Compound & Symmetry & Case & Functional & Remark & Result & observed \\
\hline
YScAl2N4 & C2/m & +4.5% (001) biaxial strain, out-of-plane dimension fixed & PBEsol & - & computed direct gap Eg,dir 1.543 eV & - \\
ordered K1.5Na0.5Mo0.5W0.5O4 & P3m1 & uniaxial [11-20] strain of +1% & r²SCAN & without LO-TO splitting & ω_max(Γ) 958 cm⁻¹ & - \\
Mo3Te2SSe3 & Cm & - & LDA & - & mh* (harmonic average over directions) 1.023 m0; mixing energy relative to MoSSe and MoTeSe in the Cm structure -3.182 meV/atom & - \\
SrLaAg2Pb2 & P-3m1 & - & HSE06 & - & mean atomic volume 28.8 Å³/atom & - \\
LiCa2BiO & P4/mmm & - & r²SCAN & - & mh* (harmonic average over directions) 0.132 m0 & - \\
RbNaCaH4 & I4mm & - & PET-MAD-S 1.6 (machine-learned potential) & - & formation energy from the elements -0.32 eV per atom & - \\
PbGe2Te3 & Cm & under biaxial strain of -2% in the (001) plane & PBEsol & - & mean atomic volume 28.5 Å³/atom & - \\
Zr3Pt2RuZn3 & P-62m & - & PET-OMAD-S (machine-learned potential) & - & formation energy from the elements -0.69 eV per atom & - \\
BeZn4S3Te2 & R3m & under biaxial strain of -2% in the (10-10) plane & PET-OMat-S (machine-learned potential) & - & lowest optical phonon frequency at Γ (imaginary shown as negative) 29.75 cm⁻¹ & - \\
TiIrGe & P-6m2 & +0.75% uniaxial strain along [0001] & PBEsol & without LO-TO splitting & ω_max(Γ) 265 cm⁻¹ & - \\
GaS & R-3m & shear strain of +2.25% between the [11-20] and [0001] directions & PBEsol+D3(BJ) & - & energy relative to the unstrained structure 0.512 meV/atom; τ 0.350 GPa & - \\
Ba2HFCl2 & P-4m2 & - & PET-MAD-S 1.6+D3(BJ) (machine-learned potential) & - & incompressibility 42 GPa & - \\
Mg2AgAlTe4 & I-42m & - & HSE06 & - & computed electronic band gap 2.61 eV & - \\
ferroelectric LiNbO3 & R3c & -1% biaxial strain in the (0001) plane & PET-OMat-S (machine-learned potential) & - & mean atomic volume 10.9 Å³/atom & unstrained LiNbO3 (R3c): volume 10.62 Å³/atom (300 K, diffraction) \\
VPd2 & Cmcm & - & HSE06 & - & near-Fermi-level density of states (DOS, window half-width ≈ 0.2 eV) 0.450 states/eV per atom; spin polarisation near the Fermi level 14.60 %; maximum atom-resolved spin moment 2.134 Bohr magnetons & - \\
Ba2AgAu4As3 & P-4m2 & with the lattice vectors of Ba2AgAu4Sb3 & rSCAN & - & near-Fermi-level density of states (DOS, window half-width ≈ 0.2 eV) 0.331 states/eV per atom & - \\
Ti4Fe & I4/m & +1.6% (001) biaxial strain, out-of-plane dimension fixed & r²SCAN & without LO-TO splitting & ω_max(Γ) 270 cm⁻¹ & - \\
CdAl4P4Te & R3m & uniaxial [11-20] strain of -2% & HISS & - & computed direct gap Eg,dir 1.965 eV; energy relative to the unstrained structure 3.444 meV/atom; uniaxial stress (tension positive) -2.475 GPa & - \\
Ca2PdInN & P4/mmm & - & optB86b-vdW & doubtful: it includes the strain energy of another functional's geometry & formation energy from the elements -0.57 eV per atom & - \\
MgZn2Se3 & Pmn21 & on the lattice of MgZn2S3 & HSE06 & - & computed electronic band gap 3.40 eV & - \\
Fe4HfSi3 & P4/mmm & -3% biaxial strain in the (001) plane, other dimensions held & HSE06 & - & energy relative to the unstrained structure 43.20 meV/atom; average in-plane stress (tensile positive) -22.08 GPa & - \\
W3Cr5 & P4/mmm & - & AM05+SOC & - & near-Fermi-level density of states (DOS, window half-width ≈ 0.2 eV) 0.637 states/eV per atom & - \\
AlZn3 & Pm-3m & with the lattice vectors of AlPd3 & PBEsol & - & near-Fermi-level density of states (DOS, window half-width ≈ 0.2 eV) 0.291 states/eV per atom; mean carrier speed at the Fermi energy 13.51 10⁵ m/s & - \\
Ti6Si2C & P-62m & - & MACE-MPA-0 (machine-learned potential) & - & incompressibility 142 GPa & - \\
MgPb7SSe7 & P3m1 & - & PBEsol & doubtful: the cells may differ in a second way, such as a distortion that only some of them made, so their differences needn't come from the stated change & lowest optical phonon frequency at Γ (imaginary shown as negative) 16.45 cm⁻¹ & - \\
KGaSnSeS3 & P1 & - & PBEsol & without LO-TO splitting & ω_max(Γ) 356 cm⁻¹ & - \\
AuPS2 & Pm & - & PET-MAD-S 1.6+D3(BJ) (machine-learned potential) & - & incompressibility 27 GPa & - \\
ordered Hg0.2Zn0.8Te & R3m & - & HSE06 & - & computed electronic band gap 1.28 eV & - \\
Cd2SnO4 & Pbam & +2.4% biaxial strain in the (100) plane & MACE-MPA-0 (machine-learned potential) & without LO-TO splitting & ω_max(Γ) 570 cm⁻¹ & - \\
TiPdNiGa & F-43m & with the lattice vectors of TiPdNiAl & M06-SX & - & near-Fermi-level density of states (DOS, window half-width ≈ 0.2 eV) 0.425 states/eV per atom; maximum atom-resolved spin moment 0.002 Bohr magnetons & - \\
cubic perovskite BaMoO3 & Pm-3m & - & PBEsol & without LO-TO splitting & ω_max(Γ) 561 cm⁻¹ & - \\
Rb2CaBrClI2 & Immm & - & r²SCAN & - & formation energy from the elements -2.18 eV per atom & - \\